Calculated properties

Within DFT (PBE), AlGa3O6 [Cm] (remark: doubtful: it includes the strain energy of another functional's geometry) is found to have a heat of formation of -2.04 eV per atom.
Within SevenNet-0 (machine-learned potential), YSc$_3$O$_6$ [#146] is found to have a heat of formation of -3.51 eV per atom.
Within SevenNet-0 (machine-learned potential), orthorhombic NaTaO$_3$ [#62] is found to have a heat of formation of -2.69 eV per atom. When NaTaO3 (Pnma) is measured, the formation enthalpy is -1378 kJ/mol (orthorhombic perovskite, powder, 298 K, oxide melt solution calorimetry with thermochemical cycle).
Rb$_2$Pt$_3$S$_4$ [#69] was studied in PET-OMat-S (machine-learned potential), where its heat of formation equals -0.72 eV per atom.
Zn3S2Se [Imm2] was studied in PBEsol+D3(BJ), where its heat of formation equals -0.68 eV per atom.
Within PET-OMat-S+D3(BJ) (machine-learned potential), a sheet of AgAlCl4 [C2/m] (1 layer) is found to have a heat of formation of -1.32 eV per atom.
Rb2CdI3Cl [Immm] was studied in DFT (PBEsol), where its heat of formation equals -1.36 eV per atom.
A sheet of In2GaSe2S [Cm] (1 layer) was studied in PBE+D3(BJ), where its heat of formation equals -0.48 eV per atom.
Within DFT (PBE), rock-salt NbC [#225] is found to have a heat of formation of -0.64 eV per atom. In the lab, it shows a formation enthalpy of -140.6 kJ/mol (face-centred cubic).
KAlGeO$_4$ [#159] was studied in DFT (PBEsol), where its heat of formation equals -2.34 eV per atom.
BiSbSeTe$_2$ [#12] was studied in PET-OMAD-S (machine-learned potential) (remark: doubtful: it includes the strain energy of another functional's geometry), where its heat of formation equals -0.24 eV per atom.
MnFe$_2$ [#164] was studied in DFT (PBEsol), where its heat of formation equals 0.06 eV per atom.